Simulation summary

## hexagonal CaTc2 (P63/mmc)
DFT-r2SCAN results
average volume per atom: 18.2 Å³/atom

## tetragonal Cd3P2 (P42/nmc)
r2SCAN+rVV10 results
average volume per atom: 23.4 Å³/atom
experimental value: Cd3P2 (Pn-3m): volume 22.25 Å³/atom (diffraction)

## cubic K2PtI6 (Fm-3m)
r2SCAN+rVV10 results
average volume per atom: 38.0 Å³/atom
experimental value: K2PtI6 (P4/mnc): volume 37.90 Å³/atom (diffraction)

## orthorhombic TmCoNi2Be2 (Cmmm)
DFT-PBE results
average volume per atom: 12.1 Å³/atom